## InGaSSe (space group R3m), two-dimensional structure, 4 layers
optB86b-vdW results
remark: doubtful
ionization energy: 4.7 eV

## BaSrZrRuO6 (space group Cm)
DFT (PBE) results
magnetic moment per atom: 0.2 μB/atom

## Rb4TiSe4 (space group P-43m)
DFT (PBEsol) results
calculated maximum gap around the Fermi energy: 2.194 eV
calculated HOMO-LUMO gap: 2.194 eV

## RbO (space group Immm)
DFT (PBEsol) results
unit-cell parameter a: 4.166 angstrom
lattice parameter b: 5.931 angstrom
lattice parameter c: 7.020 angstrom
ρ_calc: 3.885 g/cm³
average nearest-neighbor distance: 2.148 angstrom
average nearest-neighbor distance around Rb (CN = 6): 2.815 angstrom
measured: a = 4.201 Å (experimental cell quoted from Crystal Structures 1, on the paper's own axes), density = 3.8 g/cm³